Sc3Co2Ge3 (Cmcm), biaxially strained by +2% in the (001) plane by LAK -> density of states within about 0.4 eV of the Fermi level 0.596 states/eV per atom
HfZr2N3 (P-3m1), biaxially strained by +1% in the (0001) plane by DFT-PBE -> density of states within about 0.4 eV of the Fermi level 0.333 states/eV per atom, energy relative to the unstrained cell 2.932 meV/atom, mean in-plane stress, positive in tension 4.175 GPa
Hg2GeSe4 (Aem2) by DFT (LDA) -> density of states within about 0.4 eV of the Fermi level 0.112 states/eV per atom, energy relative to the I-4 order 55.92 meV/atom
ordered Zr0.25Ti0.75Si (Pm), +3% (100) biaxial strain, out-of-plane dimension fixed by DFT-PBEsol -> density of states within about 0.4 eV of the Fermi level 0.431 states/eV per atom, energy relative to the unstrained cell 28.76 meV/atom, mean in-plane stress, positive in tension 9.626 GPa
Pd3Ni4Ge4Si (I4mm), biaxially strained by +1% in the (001) plane by AM05 -> density of states within about 0.4 eV of the Fermi level 0.429 states/eV per atom
NbZrSi2O8 (I-4m2) by DFT-PBE -> density of states within about 0.4 eV of the Fermi level 0.239 states/eV per atom
MnFe2 (C2/m), +1.2% uniaxial strain along [001] by DFT (LDA) -> density of states within about 0.4 eV of the Fermi level 1.104 states/eV per atom, largest spin moment on one atom 1.878 μB
ordered Hf0.5Ti0.5WO4 (Pmmm), -2.4% (010) biaxial strain, out-of-plane dimension fixed by DFT-r2SCAN -> density of states within about 0.4 eV of the Fermi level 0.535 states/eV per atom, energy relative to the unstrained cell 28.35 meV/atom, mean in-plane stress, positive in tension -17.28 GPa
TaVCN (P31m) by DFT-r2SCAN -> density of states within about 0.4 eV of the Fermi level 0.603 states/eV per atom
Bi3Sb3Se4S2 (P3m1), at 3 GPa by PBEsol+D3(BJ) -> density of states within about 0.4 eV of the Fermi level 0.157 states/eV per atom
ordered Hf0.5Zr0.5Cr2N3 (P3m1), constrained to the HfZrTi4N6 lattice by rSCAN (remark: doubtful) -> density of states within about 0.4 eV of the Fermi level 0.822 states/eV per atom
Al4HfZrC5 (R3m), biaxially strained by -2% in the (0001) plane by DFT-PBEsol -> density of states within about 0.4 eV of the Fermi level 0.155 states/eV per atom, energy relative to the unstrained cell 14.74 meV/atom, mean in-plane stress, positive in tension -10.33 GPa
IrMn (C2/m) by DFT-PBEsol -> density of states within about 0.4 eV of the Fermi level 0.920 states/eV per atom, largest spin moment on one atom 2.580 μB
PtNi3Si4 (Pmc21), ε_[100] = +2%, uniaxial by LDA (VWN) -> density of states within about 0.4 eV of the Fermi level 0.269 states/eV per atom
TaNb5N6 (P-6m2), under an applied pressure of 20 GPa by DFT-PBE -> density of states within about 0.4 eV of the Fermi level 0.194 states/eV per atom
ZrRe2O8 (P-3m1) by DFT (LDA) -> density of states within about 0.4 eV of the Fermi level 0.376 states/eV per atom
ordered W0.75Mo0.25Se0.75Te1.25 (Pm) by DFT (LDA) -> density of states within about 0.4 eV of the Fermi level 0.293 states/eV per atom
Ta2Si4C5 (R-3m), under an applied pressure of 1.5 GPa by DFT-r2SCAN -> density of states within about 0.4 eV of the Fermi level 0.165 states/eV per atom
Fe3NiB4 (Pmn21), biaxially strained by +2.25% in the (100) plane by DFT-PBEsol -> density of states within about 0.4 eV of the Fermi level 0.635 states/eV per atom, spin polarisation near the Fermi level -45.32 %, largest spin moment on one atom 1.230 μB, mean in-plane stress, positive in tension 9.553 GPa
S3O4 (Pmmm) by PBE+D3(BJ) (remark: doubtful) -> density of states within about 0.4 eV of the Fermi level 0.445 states/eV per atom
AuNi9In2 (Cmmm), under an applied pressure of 6 GPa by DFT (LDA) -> density of states within about 0.4 eV of the Fermi level 1.215 states/eV per atom, spin polarisation near the Fermi level -25.19 %, largest spin moment on one atom 0.271 μB
Sn7S2Se5 (C2/m), constrained to the Ge7S2Se5 lattice by DFT (LDA) -> density of states within about 0.4 eV of the Fermi level 0.149 states/eV per atom
Ni2MnIn (P4/mmm) by DFT-PBEsol -> density of states within about 0.4 eV of the Fermi level 0.719 states/eV per atom, spin polarisation near the Fermi level -19.32 %, largest spin moment on one atom 3.407 μB; vs measured: Ni2MnIn (Fm-3m): ordered moment 3.7 μB (for Mn, 15 K, XMCD)
NbMo2N3 (P-3m1) by DFT-PBEsol -> density of states within about 0.4 eV of the Fermi level 0.430 states/eV per atom